Al₃Mo₄Ti in I4/mmm by EAM (force field) → volume 17 Å³ per atom
RuTa in P4/nmm by DFT (r2SCAN) → volume 16 Å³ per atom; vs experimental value: RuTa (P4/mmm): volume 15.96 Å³/atom (diffraction)
AuLaBa₂O₆ in Fm3̄m by DFT-PBEsol → volume 16 Å³ per atom
ZnMg₂O₃ in I4/mmm by DFT (r2SCAN) → volume 9 Å³ per atom
CuAl2-type NiTa₂ by hybrid DFT (HSE06) → volume 15 Å³ per atom; vs experimental value: volume 15.69 Å³/atom (diffraction)
MoInO₄F in C2/m, pressure: 6 GPa by DFT (LDA) → volume 13 Å³ per atom
SnAgSb in F4̄3m, uniaxially strained by +0.75% along [001] by HISS+SOC → volume 26 Å³ per atom
Hf2ZrTiSi2 in Fmm2 by DFT-PBEsol → volume 18 Å³ per atom